First-principles data

[r2SCAN meta-GGA] Cu1 Li1 Mg1 Se2 [P3m1, no. 156]: heat of formation = -1.0 eV atom⁻¹
[the study of a defect in HSE06 (with r2SCAN's lattice and size correction)] defect-spinel aluminum sulfide, Hf-on-Al substitution: deepest defect transition level measured from the nearer of the VBM and CBM (HSE06) = 0.42 eV, HSE06 hafnium donor ionization energy = 0.42 eV
[HSE06 hybrid DFT] Ge1 Ni1 O3 [R3̄, no. 148]: calculated energy gap = 4.8 eV
[r2SCAN meta-GGA] B20 cobalt monosilicide [P2₁3, no. 198]: shear modulus of elasticity = 133 GPa, E = 337 GPa
[evGW0] CaAgAsS3 [P213]: calculated energy gap = 4.4 eV
[r2SCAN meta-GGA] Ge4 K3 O24 Sr5 Ta4 [P4̄3m, no. 215], neutral O vacancy, in the oxygen-rich limit: defect formation energy = 4.6 eV
[r2SCAN meta-GGA] Ni3Sn [P63/mmc], (10-10) surface, no spin: work function φ = 4.5 eV
[r2SCAN meta-GGA] Ba6 Lu2 O18 Ta3 Tl1 [I4/m, no. 87], (001)-oriented surface: surface formation energy = 1.1 J m-2
[r2SCAN meta-GGA] Na4BiNb3O12 [R-3], (0001) surface: valence band maximum below the vacuum level = 5.7 eV
[r2SCAN meta-GGA] Ga2 Mg1 N4 Sn1 [Pmn2₁, no. 31]: calculated minimum direct band gap = 1.79 eV
[r2SCAN meta-GGA] ThAl2Ge2 [P-3m1]: D_calc = 6.58 g/cm3, E_hull (compound itself excluded from the hull) = 12 meV per atom, energy of cohesion = 4.57 eV atom⁻¹, electronic density of states at the Fermi level N(EF) = 0.44 per eV per atom
[r2SCAN+rVV10] In1 K1 Se2 [I4/mcm, no. 140]: D_calc = 4.64 g/cm3, E_hull (compound itself excluded from the hull) = -85 meV per atom, energy of cohesion = 3.34 eV atom⁻¹
[r2SCAN meta-GGA] V2TeO7 [P212121]: D_calc = 3.40 g/cm3, E_hull (compound itself excluded from the hull) = 23 meV per atom, energy of cohesion = 5.18 eV atom⁻¹
[r2SCAN meta-GGA] Al19 Ir8 Li9 [P3̄1m, no. 162]: total magnetic moment per atom = 0.0 Bohr magnetons per atom
[r2SCAN meta-GGA] Al1 Ba1 Nb1 O6 Sr1 [F4̄3m, no. 216]: shear modulus of elasticity = 111 GPa, E = 277 GPa
[r2SCAN meta-GGA] Be1 O6 Sc2 Si1 [P2₁/c, no. 14]: atomic volume = 9 Å³/atom
[r2SCAN meta-GGA] ordered Mg₀.₅Cd₀.₅O [R3̄m, no. 166]: heat of formation = -2.1 eV atom⁻¹
[r2SCAN meta-GGA] Al2 Ge1 Sc1 [I4/mmm, no. 139], (112)-oriented surface: surface formation energy = 1.2 J m-2
[HSE06 hybrid DFT] Ba3 S7 Zr2 [C2/m, no. 12]: calculated minimum direct band gap = 1.83 eV; vs measured: Ba3 S7 Zr2 (P42/mnm): band gap 1.28 eV (single crystal, 295 K, photoluminescence peak)
[r2SCAN meta-GGA] Cs2 Cu8 Na10 Pt14 Zn1 [C2/m, no. 12]: bulk modulus K = 39 GPa
[r2SCAN meta-GGA] Ge1 La2 Pd6 [Fm3̄m, no. 225]: average surface energy of the equilibrium crystal shape = 1.20 J m-2, largest {hkl} Wulff area fraction = 52 %, flatness of the Wulff polyhedron = 1, elongation of the equilibrium crystal shape = 1, particle sphericity from the Wulff construction = 0.96, 5 nm particle formation energy = -0.647 eV atom⁻¹
[r2SCANh] As24 Be1 Hf1 Mg15 P8 Si15 [P1, no. 1]: heat of formation = -0.5 eV atom⁻¹
[r2SCAN+rVV10] ordered Cd₀.₂₅Zn₀.₇₅O [I4̄2m, no. 121]: total magnetic moment per atom = 0.0 Bohr magnetons per atom
[r2SCAN meta-GGA] Mn4 Nb2 Si5 [Ibam, no. 72], (011)-oriented surface (remark: on (011), next to Nb): r2SCAN activation energy for dissociation of adsorbed NH₃ = 1.03 eV, ETS(NH₃ dissociation, r²SCAN) = -0.34 eV